First-principles data

When W (Im-3m) is calculated with MS-B86bl, the V/N is 15.8 Å³/atom. Experiment gives it a volume of 15.85 Å³/atom (diffraction).
When FeZnSn2O6 (R3) is calculated with PBEsol, the V/N is 11.5 Å³/atom.
When TiTaCo4Ag2 (P-4m2, No. 115) is calculated with PBEsol, the V/N is 12.9 Å³/atom.
When Ta4VTi5 (P4/mmm) is calculated with PBEsol, the V/N is 16.4 Å³/atom.
We ran PBEsol on YAgTe2 (C2/m) and found that its V/N is 29.1 Å³/atom.
When La4CuO7 (C2/m, No. 12) (uniaxial [100] strain of +1.6%) is calculated with r2SCAN, the V/N is 15.2 Å³/atom.
We ran PBEsol on CoRu5Sn6 (C2/m) and found that its V/N is 18.9 Å³/atom.
We ran r2SCAN on Sc2TlSe (R3m, No. 160) and found that its V/N is 22.8 Å³/atom.
When α-titanium (P6_3/mmc, No. 194) (under biaxial strain of +0.5% in the (11-20) plane) is calculated with GFN1-xTB (tight binding), the V/N is 18.4 Å³/atom. In the lab, unstrained Ti (P63/mmc) shows a volume of 17.66 Å³/atom (diffraction).
When Ti6AlGaN2 (Amm2, No. 38) is calculated with r2SCAN, the V/N is 13.7 Å³/atom.
When AgInS2 (Pna21) is calculated with PET-OMat-S (machine-learned potential), the V/N is 25.3 Å³/atom. In experiments on it, the volume is 24.22 Å³/atom (diffraction).
We ran PBEsol on Ga4B4As6BiSb (Pm, No. 6) and found that its V/N is 19.5 Å³/atom.
When Pb2Hf7O16 (R-3, No. 148) is calculated with PBEsol, the V/N is 12.4 Å³/atom.
When Sc8Si4TeSe3 (R-3m, No. 166) is calculated with PET-OMat-S (machine-learned potential), the V/N is 21.3 Å³/atom.
We ran TPSS on Cs2Zn2BiP (P-6m2, No. 187) and found that its V/N is 34.0 Å³/atom.
When MgCd5Se2Te4 (P3m1) is calculated with PET-OMat-S (machine-learned potential), the V/N is 33.8 Å³/atom.